Compound; Symmetry; System; Functional; Volume per atom [A^3/atom]; observed
Al5IrTi; P4/mmm; -; OFR2; 16; -
AgAlS2; R-3m; -; HSE06; 20; AgAlS2 (P3m1): volume 18.14 Å³/atom (diffraction)
BaInN; P4/nmm; -; WC; 23; -
AsBeNa; P4/nmm; -; r2SCAN; 17; AsBeNa (P63/mmc): volume 18.85 Å³/atom (diffraction)
C6NbTa3Ti2; P3m1; -; PBEsol; 11; -
Ge2In2O7; P21/c; -; r2SCAN; 13; Ge2In2O7 (C2/m): volume 12.54 Å³/atom (diffraction)
ClRb; P63/mmc; -; HSE06; 37; ClRb (Fm-3m): volume 35.63 Å³/atom (diffraction)
AuAsO2; P21/m; -; PBEsol; 14; -
PbS2; Fd-3m; -; PBEsol; 26; -
Pb3Sn2Te6Zn; Amm2; -; HSE06; 33; -
CdS3Te2Zn4; R3m; at 1 GPa; r2SCAN+rVV10+SOC; 24; -
ScNi2; Fd-3m; -; r2SCAN; 13; volume 13.72 Å³/atom (diffraction)